1. TiNiSi<sub>2</sub> (P4/mmm), +3% uniaxial deformation along [001]: TPSS average DOS within approximately ±0.2 eV of the Fermi level 0.496 states/eV per atom
2. PbSrTiZrO<sub>6</sub> (F-43m), keeping the BaSrTiZrO<sub>6</sub> lattice: HSE06 calculated smallest direct gap 3.947 eV
3. Ba2PbSnO6 (P4/mmm), -0.5% uniaxial strain along [110]: r2SCAN (remark: doubtful: the average over energy may be far from the value at the Fermi level itself, and can even change the other way) average DOS within approximately ±0.2 eV of the Fermi level 0.191 states/eV per atom
4. TaS2, sheet: PBEsol average DOS within approximately ±0.2 eV of the Fermi level 0.734 states/eV per atom, in-plane ⟨Y<sub>2D</sub>⟩ 107.5 N/m
5. MoReS<sub>2</sub>Te<sub>2</sub>, two-dimensional structure, uniaxial strain of +2.4% parallel to the shortest primitive vector: PBEsol (remark: doubtful) work function Φ 3.72 eV
6. 1T-SnSe<sub>2</sub> (P-3m1), +0.75% uniaxial deformation along [11-20]: PET-OMat-S+D3(BJ) (machine-learned potential) lowest zone-center optical phonon frequency (negative if imaginary) 120.7 1/cm
7. FeScO<sub>3</sub> (R32), at 4 GPa: HSE06 calculated smallest direct gap 4.066 eV, largest single-site spin moment (m<sub>max</sub>) 3.939 μ_B; vs lab value: FeScO3 (R3c) at ambient pressure: ordered moment 3.71 μB (for Fe, roughly, at 5 K)
8. Ba<sub>2</sub>SbVO<sub>6</sub> (P4/mmm), magnetic moments reversed on every other (110) plane: PBE V/N 14.2 A^3/atom
9. CoAl<sub>3</sub> (R-3m): EAM (force field) (remark: doubtful: it relaxed to a cell whose proportions differ from the given one's by over 8%) V/N 15.2 A^3/atom
10. PbAl<sub>2</sub>SnO<sub>6</sub> (P-3m1): LDA V/N 11.6 A^3/atom
11. SrFeNC2 (No. 123): PBEsol calculated energy band gap 0.00 eV
12. SnSi7 (Pm): r2SCAN bulk modulus B 86 GPa
13. Ta<sub>3</sub>V<sub>7</sub>Ge<sub>6</sub> (P-62m), +4.5% (10-10) biaxial strain: SevenNet-0 (machine-learned potential) V/N 15.6 A^3/atom
14. Na<sub>2</sub>H<sub>2</sub>OTe (Pm): HSE06 calculated energy band gap 2.39 eV
15. Mn<sub>3</sub>Al (I4/mmm), -1% (001) biaxial strain: r2SCAN magnetization M 0.50 μ_B/atom
16. Sc<sub>2</sub>Ga<sub>2</sub>SbN<sub>5</sub> (I-4m2): SevenNet-l3i5 (machine-learned potential) lowest zone-center optical phonon frequency (negative if imaginary) 24.00 1/cm
17. In<sub>2</sub>TeS (Ima2), shear strain of +2.25% between the [100] and [010] directions: PET-OMat-S (machine-learned potential) E<sub>strain</sub> -0.302 meV per atom, shearing stress (τ) 0.185 GPa
18. Hf<sub>2</sub>Si<sub>2</sub>PI (P4mm): r2SCAN (remark: doubtful) average DOS within approximately ±0.2 eV of the Fermi level 0.162 states/eV per atom
19. Ge<sub>3</sub>BrI<sub>5</sub> (P3m1): HSE06@PBE calculated energy band gap 2.36 eV
20. TaNbW<sub>2</sub>S<sub>4</sub>Se<sub>4</sub> (P-6m2), +1.6% (0001) biaxial strain: PBE+D3(BJ) (remark: without LO-TO splitting) highest Γ-point phonon frequency 387 1/cm
21. Cd (I4/mmm): PET-OMat-S (machine-learned potential) single-crystal elastic constant C11 32.06 GPa, single-crystal elastic constant C12 35.77 GPa, single-crystal elastic constant C13 28.20 GPa, single-crystal elastic constant C33 84.75 GPa, single-crystal elastic constant C44 17.18 GPa
22. RuAsP (Pmn2<sub>1</sub>): PBEsol (remark: doubtful) harmonic mean of the directional hole effective masses 0.309 m₀
23. Sn2Si3C4Ge (Cm): r2SCAN (remark: doubtful: the k-mesh, or the interpolation on it, may be too coarse) average DOS within approximately ±0.2 eV of the Fermi level 0.097 states/eV per atom
24. Cu3Au-type MnZn<sub>3</sub>: PBE (remark: not the ground state) magnetization M 0.65 μ_B/atom